Calculated properties

crystal  symmetry  system  measured  functional  result
CGe3Si2  Imm2, orthorhombic  under +2.25% shear between [010] and [100]  -  r²SCAN  computed band gap 0.00 eV
MgPd2Pt  P4/mmm, tetragonal  -  -  MS1  formation energy from the elements -0.54 eV/atom
AuClS2  C2221, orthorhombic  fixed AuS2Br cell  -  DSH  computed band gap 2.19 eV
strontium telluride (SrTe)  P63/mmc, hexagonal  -  SrTe (Fm-3m): smallest direct gap = 3.6 eV (optical spectroscopy)  GW (G₀W₀@r2SCAN)  computed lowest direct bandgap 3.609 eV